Simulation summary

BaRhCoP2 [I-4m2, No. 119], lattice fixed to that of BaRhCoAs2
functional: HSE06
computed band-gap energy: 0.00 eV

YNi3Cu2 [P6/mmm, No. 191], +1.5% equibiaxial strain in (0001)
functional: r2SCAN
computed band-gap energy: 0.00 eV

SrCu2SiAs [I4mm]
functional: SG4
computed band-gap energy: 0.00 eV

B-type scandium oxide [C2/m, No. 12], -0.75% uniaxial strain parallel to [001]
functional: r2SCAN
computed band-gap energy: 4.07 eV
measured: unstrained Sc2O3 (cubic, Ia-3): band gap 6.0 eV

RuZn2 [P4/mmm, No. 123]
functional: vdW-DF3-opt1
computed band-gap energy: 0.00 eV

CdIn2SnO6 [R3, No. 146]
functional: r²SCAN+D3(BJ)
computed band-gap energy: 1.64 eV

In2SeS [P2/m, No. 10]
functional: evGW@r²SCAN
computed band-gap energy: 2.41 eV

BaCrF6 [R-3m, No. 166]
functional: r2SCAN
remark: doubtful: the run may have ended in a false, metastable or unconverged electronic or spin state
computed band-gap energy: 0.00 eV

CuAlS2 [C2]
functional: HSE06
computed band-gap energy: 3.13 eV
measured: CuAlS2 (I-42d): band gap 3.5 eV (optical absorption and thermoreflectance)

Y3LuB4 [Cm, No. 8]
functional: HSE06
computed band-gap energy: 0.00 eV

tricobalt nitride (Co3N) [P6_322, No. 182], -0.75% equibiaxial strain in (11-20)
functional: HSE06
computed band-gap energy: 0.00 eV

GaAlN2 [P3m1, No. 156], -2.4% equibiaxial strain in (10-10)
functional: HSE06
computed band-gap energy: 4.41 eV

orthorhombic barium disilicide, +1.6% equibiaxial strain in (010)
functional: GW (G0W0@r²SCAN)
computed band-gap energy: 1.51 eV
measured: unstrained BaSi2 (orthorhombic, BaSi2 type, Pnma): band gap 1.3 eV (300 K, indirect; one of two listed values)

HfTiSi2O8 [I-4m2, No. 119], lattice fixed to that of HfSnSi2O8
functional: LDA
computed band-gap energy: 2.46 eV

NbCoPtSi2 [I-4m2]
functional: HSE12
computed band-gap energy: 0.00 eV

Cd2Zn4Se4STe [P1, No. 1], lattice fixed to that of Mg2Zn4Se4STe
functional: HSE06
computed band-gap energy: 2.27 eV